Computed values

Q: What does optPBE-vdW give for YCuSe2 (space group R-3m)?
A: The E_form is -1.18 eV atom⁻¹.

Task: estimate the PET-OMAD-S (machine-learned potential) result for K2MgHfTe4 (space group I-42m).
Answer: elastic constant C44 7.86 GPa, ν (Hill average) 0.277, polycrystalline longitudinal sound velocity 2.556 km s⁻¹, transverse sound velocity vt of the polycrystalline aggregate 1.420 km s⁻¹ and elastic Debye temperature θD 146.4 K

Q: What does DFT (PBEsol) give for HfV5 (space group P-3m1)?
A: The elastic constant C33 is 211.8 GPa, the elastic constant C44 is 56.23 GPa, the isotropically averaged Drude plasma energy is 4.333 eV, the ab-plane unscreened plasma frequency is 4.083 eV, the Drude plasma energy ħω_p along the c axis is 4.793 eV and the directionally averaged resistivity–mean free path product is 7.445 10⁻¹⁶ Ω m².

Task: estimate the PET-OMat-S (machine-learned potential) result for CaFe3ZnAl (space group P2/m).
Answer: E_form -0.06 eV atom⁻¹

Task: estimate the r2SCAN+D3(BJ) result for Li5AuO2Te (space group P4/mmm) (remark: doubtful: it includes the strain energy of another functional's geometry).
Answer: E_form -1.42 eV atom⁻¹

Task: estimate the PET-OMat-S (machine-learned potential) result for TaMoAu (space group Cmmm).
Answer: E_form -0.04 eV atom⁻¹

Q: What does B1WC give for BeZnS2 (space group Pmc2_1)?
A: The mean atomic volume is 16.5 A^3/atom.

In the lab, CdSe (P63mc) shows a volume of 28.05 Å³/atom (diffraction).
Q: What does DFT (PBEsol) give for cadmium selenide (CdSe) (space group P6_3/mmc)?
A: The mean atomic volume is 22.7 A^3/atom.

Task: estimate the DFT (PBEsol) result for La2Ru3Pt (space group R-3m) (fixed La2Ru3Co cell).
Answer: density of states N(E) averaged over approximately EF ± 0.2 eV 0.752 states/eV per atom

Task: estimate the DFT (PBEsol) result for Ca4Zn3HgAs4 (space group P1).
Answer: conduction-band effective mass 0.31 mₑ

Task: estimate the HSE06 hybrid DFT result for Ta3WO6 (space group R3).
Answer: density of states N(E) averaged over approximately EF ± 0.4 eV 0.396 states/eV per atom

Task: estimate the DFT (PBEsol) result for Sc4O (space group Pm-3m).
Answer: E_form -1.16 eV atom⁻¹